First-principles data

ordered ZnS0.6Se0.4 (No. 160), (11-20) facet, 7.7 Å thick film
functional: PBE
E_vac − E_VBM: 5.83 eV

InGaAlAs3 (Imm2), (010) surface, 4.2 Å film
functional: LDA
E_vac − E_VBM: 5.39 eV

In6SSe5 (No. 8), atomically thin sheet, number of layers: 1
functional: LAK
remark: doubtful
E_vac − E_VBM: 6.37 eV

Li2TaNbO6 (Amm2), (010) surface, 13.1 Å film
functional: PBEsol
E_vac − E_VBM: 7.70 eV

anatase hafnia, (001) facet, 13.2 Å thick film
functional: r2SCAN
E_vac − E_VBM: 6.14 eV

HfZrO4 (P21/m), (010) surface, 3.6 Å film
functional: HSE06@PBE
E_vac − E_VBM: 7.39 eV

titania-II (No. 60), (001) facet, 9.9 Å thick film
functional: SCAN
E_vac − E_VBM: 7.36 eV
experiment: TiO2 (P42/mnm): ionisation energy 7.57 eV (single crystal, (001) face, UPS work function plus XPS valence-band edge)

GeN2OSi (No. 4), (001) facet, 19.2 Å thick film
functional: PBEsol
E_vac − E_VBM: 6.54 eV